Calculated properties

| Formula | Space group | Method | Formation energy [eV per atom] | lab value |
|---|---|---|---|---|
| ordered Cs₀.₅K₀.₅Cu₂S₂ | Cmmm | r2SCAN meta-GGA | -0.69 | - |
| Na₂MnO₄ | Fd3̄m | r2SCAN meta-GGA | -1.71 | Na2MnO4 (phase not stated): formation enthalpy = -1156 kJ/mol, or -1.7116 eV/atom (298 K) |
| Ra₂HgSe₂ | P4/nmm | HSEsol | -1.63 | - |
| Ca₃(SO₄)₂(TeO₃) | P1 | r2SCAN meta-GGA | -2.26 | - |
| KLi₃PbO₄ | P1̄ | DFT (PBE) | -1.53 | - |
| Cs₂PdSe₄ | Cmcm | r2SCAN+rVV10 | -0.84 | - |
| ZnReF₆ | P4/m | r2SCAN meta-GGA | -2.35 | - |
| YBiTe3 | P3m1 | rev-vdW-DF2 | -0.81 | - |
| Sr(N₃)₂ | C2/c | r2SCAN+rVV10 | -0.24 | Sr(N3)2 (Fddd): formation enthalpy = 8.8 kJ/mol (298 K) |
| Fe₂O₃ | C2/m | r2SCAN+U | -1.64 | Fe2O3 (hematite, R-3c): formation enthalpy = -1.704 eV/atom (298 K) |
| Zn₃As₂ | Pn3̄m | HSE06 hybrid DFT | -0.05 | Zn3As2 (I41/acd): formation enthalpy = -136.4 kJ/mol, or -0.2827 eV/atom (emf of a molten-salt cell) |
| AgHgSI | P2₁2₁2₁ | r2SCAN+D3 | -0.24 | - |
| K2Co3O5 | Pmmn | r2SCAN+U | -1.30 | - |
| Mg6Cu16Si7 | Fm-3m | r2SCAN+rVV10 | -0.19 | - |
| CsRb2YBr6 | P21 | r2SCAN+rVV10 | -2.10 | - |
| ScHfZr | Pmmn | r2SCAN meta-GGA | 0.01 | - |
| Cs4HgF4 | I4/mmm | r2SCAN+rVV10 | -2.53 | - |
| GeO2 | P-6m2 | HSE06 hybrid DFT | -1.21 | GeO2 (phase not stated): formation enthalpy = -580 kJ/mol, or -2 eV/atom (298 K) |
| Be₃N₂ | R3̄m | r2SCAN meta-GGA | -1.04 | Be3N2 (α, Ia-3): formation enthalpy = -140.9 kcal/mol (298 K) |
| Mg₂P₂Se₆ | R3̄ | r2SCAN meta-GGA | -0.73 | - |
| Si₆C₈N₃F₁₅ | P3 | r2SCAN+rVV10 | -2.21 | - |
| body-centered cubic Te | - | DFT (PBE) | 0.31 | Te (amorphous): formation enthalpy = 2.7 kcal/mol (298 K, amorphous precipitate) |
| Li₃BiS₄ | I4̄2m | HSE06 hybrid DFT | -0.81 | - |
| CN₂S₂Cl₂ | C2/m | r2SCAN+D4 | 0.09 | - |